AgAlS2 (space group R-3m), -2.4% uniaxial strain along [1-100]
functional: DFT-HSE06
cell volume per atom: 19.4 A^3/atom
observed: unstrained AgAlS2 (P3m1): volume 18.14 Å³/atom (diffraction)

AlNaSe₂ (space group I-42d)
functional: DFT-r2SCAN
cell volume per atom: 26.2 A^3/atom
observed: AlNaSe2 (C2/c): volume 24.88 Å³/atom (diffraction)

InAl3NSb3 (space group R3m)
functional: r2SCAN+rVV10
cell volume per atom: 25.4 A^3/atom

IrSc₄ (space group P-1)
functional: vdW-DF3-opt1
cell volume per atom: 20.7 A^3/atom